Calculated properties

Calculations on SrFe2ZrO6 in P4/mmm with MACE-MPA-0 (machine-learned potential) yield a lowest optical phonon at the zone centre (negative if imaginary) of -217.9 cm⁻¹. Calculations on rocksalt aluminum nitride (-1% uniaxial strain along [111]) with DFT (PBEsol) yield a lowest optical phonon at the zone centre (negative if imaginary) of 474.5 cm⁻¹. With DFT (PBEsol), we obtain for Ga₇N₂P₅ in R3m (+1% biaxial strain in the (0001) plane) a volume of 17.8 Å³/atom. With CHGNet 0.3.0 (machine-learned potential), we obtain for NaTiNBr in R3m (+2% biaxial strain in the (11-20) plane) a volume of 16.8 Å³/atom. Calculations on B2 table salt with DFT (PBE) yield a highest zone-centre vibration of the computed cell of 79.87 cm⁻¹ and an energy relative to the rocksalt structure of 154.8 meV/atom. In the lab, ZrNCl (R-3m) at ambient pressure shows a smallest direct gap of 3.4 eV (at an unstated temperature, by optical absorption). With DFT-LDA, we obtain for beta-zirconium nitride chloride (at 1.5 GPa) a calculated smallest direct gap of 2.082 eV. With SevenNet-l3i5 (machine-learned potential), we obtain for ZrTiSi2 in Pmc21 (-2.4% biaxial strain in the (001) plane) an energy relative to the unstrained cell of 13.97 meV/atom and a mean in-plane stress, positive in tension of -5.743 GPa. With DFT (PBEsol), we obtain for Ni₃WO₆ in R3 an energy of formation of -1.28 eV/atom. With SevenNet-0 (machine-learned potential), we obtain for titanium orthosilicate in I4̄ an energy of formation of -2.96 eV/atom. With WC, we obtain for NaAuBr₂ in R3̄m a volume of 24.7 Å³/atom. With LAK, we obtain for a 2D form of tungsten diselenide a lowest optical phonon at the zone centre (negative if imaginary) of 171.9 cm⁻¹. With MACE-MPA-0 (machine-learned potential), we obtain for ordered In₀.₄Ga₀.₆As in I4̄m2 (+1.5% uniaxial strain along [110]) a volume of 26.2 Å³/atom.